We ran r2SCAN on LiRuSn2 intermetallic in Fm-3m, No. 225 and found that its atomic volume is 17.2 Å3/atom.

When platinum iridium chloride (PtIrCl8) in C2/m, No. 12 is calculated with r2SCAN+rVV10, the atomic volume is 23.6 Å3/atom.

When In4Si3O8 in C2, No. 5 is calculated with r2SCAN, the atomic volume is 17.0 Å3/atom.

When Ba2Ir3PtSn4 intermetallic in P4/nmm, No. 129 (spin polarization neglected) is calculated with PBE, the atomic volume is 23.9 Å3/atom.

We ran r2SCAN on cesium silver beryllium sulfide (CsAgBeS2) in Cmme, No. 67 and found that its atomic volume is 24.4 Å3/atom.

When Cs2Mg2W3O12 in P213 is calculated with r2SCAN+rVV10, the atomic volume is 16.7 Å3/atom. Experimentally, it has a volume of 16.94 Å³/atom (296 K, diffraction).

When TbNiAl4 in Cmcm is calculated with r2SCAN, the atomic volume is 17.1 Å3/atom.

We ran r2SCAN on neodymium scandium telluride (NdScTe3) in R3c, No. 161 and found that its atomic volume is 34.6 Å3/atom.